r2SCAN gives RbBiO2 (C2/c) a static dielectric constant of 11.9.

r²SCANh predicts that ZnInGaSe₄ (I4̄, No. 82) has a static dielectric constant of 9.6.

r²SCANh gives YAB (YAB) (R32, No. 155) a static dielectric constant of 10.0. Measurements on YAl3(BO3)4 (R32) find a static permittivity of 11.7 (in the basal plane, 295 K, parallel-plate capacitor).

B3LYP gives Zn2HfO4 (C2/m) a static dielectric constant of 15.4.

HSEsol gives ordered CaTe₀.₈S₀.₂ (I4̄m2, No. 119) a static dielectric constant of 8.2.

r²SCANh predicts that BaLu₂O₄ (Pnma, No. 62) has a static dielectric constant of 16.7.

r²SCANh predicts that Li₂Ta₄O₁₁ (R3̄c, No. 167) has a static dielectric constant of 47.0.

r2SCAN gives SrCa₂AlN₃ (P2₁/c, No. 14) a static dielectric constant of 18.5.

r²SCANh gives Sc₂TiO₅ (Cmc2₁, No. 36) a static dielectric constant of 17.6.

B3LYP predicts that Mg₂CdZnO₄ (I4̄2m, No. 121) has a static dielectric constant of 7.3.

HSE06 predicts that Ca₂La₂MgTi₃O₁₂ (P1, No. 1) has a static dielectric constant of 88.4. In experiments on La0.5Ca0.5Mg0.25Ti0.75O3 (alloy, Pnma), the static permittivity is 43 (ceramic, microwave frequency).

r²SCANh predicts that ZrMoO5 (Pnma) has a static dielectric constant of 22.4.